Computed values

ReSSe (P-3m1) / PBE+D3(BJ) / density of states within about 0.2 eV of the Fermi energy: 0.640 states/eV per atom / polycrystalline shear modulus in the Voigt-Reuss-Hill approximation: 30.52 GPa / E_VRH: 77.28 GPa / elastic stiffness constant C11: 125.6 GPa / elastic stiffness constant C12: 4.45 GPa / elastic stiffness constant C13: 40.92 GPa
anatase-type ZrO2 (I41/amd), -2.25% uniaxial strain along [001] / DFT (PBEsol) / calculated minimum direct energy gap: 4.016 eV; vs experimental value: unstrained ZrO2 (monoclinic, P21/c): smallest direct gap 5.3 eV (electron energy loss spectroscopy)
ordered Cd₀.₅Zn₀.₅Te (P4̄m2) / DFT (PBEsol) / lowest zone-centre optic mode frequency (negative when imaginary): 42.19 cm^-1
Au1 Cu2 Sn1 (P6̄m2) / DFT (PBEsol) / density of states within about 0.2 eV of the Fermi energy: 0.412 states/eV per atom / ⟨vF⟩: 9.641 10⁵ m/s
Ga1 In3 S1 Se3 (P3m1) / PET-MAD-S 1.6+D3(BJ) (machine-learned potential) / bulk modulus: 31 GPa
As1 Ga4 N2 P1 (I4̄2m), under biaxial strain of +1% in the (110) plane / r2SCAN meta-GGA / calculated bandgap energy: 0.00 eV
O6 Pb2 Ti1 Zr1 (Amm2), uniaxial [010] strain of -1% / DFT-LDA / electron band mass: 0.31 mₑ
2H-ZnS / DFT (PBEsol) / mass per unit volume: 4.203 g/cc / average nearest-neighbor distance: 2.320 Å / lattice parameter a: 3.783 Å / lattice parameter c: 6.211 Å / mean Zn-site bond distance (CN = 4): 2.321 Å; vs experimental value: density 4.09 g/cm³ (wurtzite 2H, X-ray density), a = 3.82, c = 6.26 Å (wurtzite, 300 K)